[r2SCAN+rVV10] BaMgSi (P4/nmm), (001) surface: specific surface energy = 0.4 J/m^2
[PBE] TiC/HfO2/SiO2 structure (t_HfO2 = 2.1 nm, t_SiO2 = 0.7 nm) whose cap plane contains 2 Al, oxygen plane 3 empty site(s), contact plane 4 empty site(s) and second plane 3 N plus 1 O: ideal work of separation = 7.47 J/m^2
[r2SCAN+rVV10] Th7Co3 (P63mc, hexagonal): mean atomic volume = 25 Å³/atom; vs measured: volume 25.82 Å³/atom (diffraction)
[r²SCAN] Ca3AlP3 (Cmce, orthorhombic): magnetic moment per atom = 0.0 μB/atom
[PBE] H2N–Si(O)–CH2–Si–OH surface dimer (strain ε = +0.5%): sum of the strain and steric energies = 0.70 eV per dimer, ionization potential = 3.98 eV
[r2SCAN+rVV10] ZrSeS (C2/m, monoclinic): formation enthalpy = -1.6 eV/atom
[r2SCAN-D4] Cu2(fumarate)(fumarate)(difluoropyrazine): binding energy of CF4 = 24.2 kJ/mol, binding energy of NF3 = 21.0 kJ/mol, mass per unit volume = 1.03 g/cm³, largest free sphere diameter = 5.2 Å
[HSE06] LiSr2IO6 (C2/m, monoclinic): theoretical Eg^dir = 4.69 eV
[r²SCAN] cubic perovskite strontium hafnium sulfide: magnetic moment per atom = 0.0 μB/atom
[PBEsol against the same structure] trilithium phosphide (Li3P) (Fm-3m, cubic), compare: structure: E − E_ref (PBEsol, ref: lower-energy structure in the trial report) = 21 meV per atom
[r2SCAN+rVV10] CaBi2S4 (C2/m, monoclinic): mean atomic volume = 28 Å³/atom
[r2SCAN+rVV10, averaged at 300 K] PbCu2SiS4 (P3121, trigonal): avg. mh* = 1.37 m_e
[r2SCAN+rVV10] KNa2CuO2 (I4/mmm): mean atomic volume = 16 Å³/atom
[r²SCAN] Ba3La4O9 (P-3m1): mean atomic volume = 18 Å³/atom
[r²SCAN] Co2PtCu (R-3m): formation enthalpy = -0.1 eV/atom
[BEEF-vdW] Hf5Ge3Si (P63/mcm, hexagonal): formation enthalpy = -0.7 eV/atom
[our DFT code (PBEsol)] Si: silicon with 1 B added and 4 Si removed, in charge state −2, structure 00293c: energy change from the start = -0.47 eV
[HSE06] RaBe2O3 (R3, rhombohedral): theoretical Eg^dir = 4.85 eV
[r²SCAN] BaRh4Al2P2 (I4/mmm, tetragonal): mean atomic volume = 17 Å³/atom
[r²SCAN] Mo5N6 (P63/mcm, hexagonal), (11-21) surface: specific surface energy = 2.1 J/m^2
[r2SCAN+rVV10] BaPbO2 (Pbcm, orthorhombic): mean atomic volume = 21 Å³/atom
[PBE] LaAc3 (Pm-3m, cubic), (100) surface: specific surface energy = 0.6 J/m^2
[RPBE] ThUSb2 (P4/mmm, tetragonal), (001) surface: energy of hydrogen adsorption with the revised Perdew–Burke–Ernzerhof (RPBE) functional = 0.23 eV
[our DFT code (r2SCAN)] beryllium-doped GaP containing 25 mol% GaAs, with a dopant concentration of 10^19.3 cm⁻³, after growth in 10^−1 bar of hydrogen at 1000 °C and anion share 0.5 followed by annealing at 475 °C (remark: in holes, at the solubility limit): base-10 logarithm of the doping limit per cm³ = 20.44
[r2SCAN+rVV10] Li2SrSnS4 (I-42m), (100) surface: ionization potential (semilocal DFT) = 6.88 eV, electron affinity χ from a semilocal functional = 3.93 eV
[r²SCAN] SrCo2Al9 (P6/mmm, hexagonal): magnetic moment per atom = 0.0 μB/atom
[r²SCAN] wurtzite ZnO (P63mc): theoretical band gap = 1.2 eV; vs measured: band gap 3.3 eV (298 K)
[r²SCAN] Cu2SiO3 (Cmc21, orthorhombic): magnetic moment per atom = 0.0 μB/atom
[our DFT code (PBEsol)] MgO: MgO with 1 B, 1 O and 2 H added, and 2 Mg removed, in charge state −1, structure aa66d3: energy change from the start = -0.16 eV
[HSE06] CsTl2TaTe4 (I-42m, tetragonal): theoretical Eg^dir = 2.42 eV
[VASP (PBEsol with hybrid band edges)] ZnTe with 10^16.8 lithium dopant atoms per cubic centimetre, synthesized at 1000 °C with the anion share set to 0.98 (remark: in holes, at the solubility limit): base-10 logarithm of the doping limit per cm³ = 18.90
[VASP (PBEsol with hybrid band edges)] sodium-doped SnSe with a dopant concentration of 10^19.8 cm⁻³, grown at 400 °C with anion share 1 and a hydrogen partial pressure of 10^−3 bar (remark: in holes, at the solubility limit): base-10 logarithm of the doping limit per cm³ = 19.78